Computed values

With DFT-PBEsol, we obtain for tetragonal AlZr2 in I4/mcm, No. 140 an atomic volume of 20.4 Å3/atom. Calculations on tetragonal Ti2ZrPb3O9 in P4mm, No. 99 (+1.5% (001) biaxial strain) with DFT-PBE yield an ε_⊥ (normal to the (001) plane) of -4.783 %. Calculations on tetragonal CdBaAsF in P4/nmm, No. 129 ([001] axis strained uniaxially by +2%) with DFT-PBEsol (remark: doubtful) yield an average high-frequency dielectric constant of 8.560 and a mean long-wavelength refractive index of 2.926. With DFT-PBEsol, we obtain for a free-standing 2D crystal of NbTaPdS6 (uniaxial strain ε_xx = +6%, x ∥ shortest lattice vector) (remark: doubtful) a workfunction of 5.86 eV. Calculations on a free-standing 2D crystal of tin(II) telluride (SnTe) with DFT-HSE06 yield a calculated band gap E_g of 1.00 eV. Calculations on monoclinic Al4P3As in Cm, No. 8 with GFN1-xTB (tight binding) yield an elastic-constant Debye temperature T_D of 437.5 K. With DFT-PBEsol, we obtain for pyrite-type nickel disulfide in Pa-3, No. 205 (-1% (001) biaxial strain) an average DOS within approximately ±0.4 eV of the Fermi level of 0.691 states/eV per atom, a ΔE vs. the undeformed cell of 1.569 meV/atom and a mean biaxial stress (tension positive) of -1.663 GPa. Calculations on hexagonal MoHfN2 in P-6m2, No. 187 (P = 5 GPa) with DFT-PBEsol yield an atomic volume of 10.5 Å3/atom. With DFT-PBEsol, we obtain for tetragonal MoReO6 in P4/mmm, No. 123 ([100] axis strained uniaxially by -1%) a calculated band gap E_g of 0.00 eV. With PET-MAD-S 1.6 (machine-learned potential), we obtain for monoclinic PtNbS2Se2 in P2/m, No. 10 (remark: doubtful: it includes the strain energy of another functional's geometry) a ΔH_f of -0.66 eV atom⁻¹. With DFT-r2SCAN, we obtain for magnesium metagermanate ilmenite (P = 2.5 GPa) a calculated band gap E_g of 4.92 eV. In experiments on MgGeO3 (Pbca) at ambient pressure, the optical gap is 5.68 eV (polycrystal, 295 K, diffuse reflectance). Calculations on trigonal Al3NPAs in P3m1, No. 156 ([0001] axis strained uniaxially by +0.75%) with MACE-MPA-0 (machine-learned potential) yield a ΔE vs. the undeformed cell of 0.532 meV/atom and a stress along the uniaxial loading direction (positive for tension) of 1.271 GPa. With DFT-r2SCAN, we obtain for monoclinic In2CoF8 in P21/c, No. 14 a largest local spin magnetic moment μ_spin of 2.780 Bohr magnetons. With rev-vdW-DF2, we obtain for monoclinic MoPtTe4 in P2/m, No. 10 (P = 1 GPa) an atomic volume of 25.3 Å3/atom. With DFT-PBE, we obtain for tetragonal ZrHfBa2O6 in P4/mmm, No. 123 an a-axis length of 5.966 angstrom, a c-axis lattice parameter of 4.218 angstrom, a crystal density of 7.082 g cm⁻³, a mean nearest-neighbour (NN) spacing of 2.278 angstrom, a minimum first-shell coordination distance d_min of O of 2.098 angstrom and a first-shell O bond distance (max.) of 2.120 angstrom. With DFT-PBE, we obtain for tetragonal GaIn3Pt2 in P-4m2, No. 115 (uniaxial strain ∥ [100]: +2%, transverse dimensions constant) a mean nearest-neighbour (NN) spacing of 2.749 angstrom, a minimum first-shell coordination distance d_min of Pt of 2.712 angstrom and a first-shell Pt bond distance (max.) of 2.832 angstrom. Calculations on monoclinic InSc3Y2N6 in Cm, No. 8 (-3.6% (001) biaxial strain) with SevenNet-0 (machine-learned potential) yield an atomic volume of 12.3 Å3/atom. Calculations on monoclinic Cd2ZnNa6 in C2/m, No. 12 with DFT-PBE (remark: without LO-TO splitting) yield a top zone-centre optical mode of 173 cm⁻¹. With DFT (LDA), we obtain for monoclinic Ti3ZrSi3Ge in Pm, No. 6 (+2.4% (001) biaxial strain) an average DOS within approximately ±0.2 eV of the Fermi level of 0.322 states/eV per atom. With rev-vdW-DF2, we obtain for rhombohedral ZnPbO2 in R-3m, No. 166 an atomic volume of 16.1 Å3/atom. Calculations on LiBF4 in P-43m with rSCAN yield a ΔH_f of -3.14 eV atom⁻¹. As measured, LiBF4 (P3121) has a formation enthalpy of -1843 kJ/mol (298.15 K, National Bureau of Standards critical evaluation of thermochemical measurements). Calculations on tetragonal LiAsSe2 in P4/mmm, No. 123 with PBE+D2 yield a ΔH_f of -0.56 eV atom⁻¹. With DFT-PBEsol, we obtain for InGa5N6 in Cm a minimum first-shell coordination distance d_min of Ga of 1.917 angstrom and a first-shell Ga bond distance (max.) of 1.992 angstrom. With DFT-PBEsol, we obtain for tetragonal Cu7Ag2Au3 in P-4m2, No. 115 a ΔH_f of -0.01 eV atom⁻¹.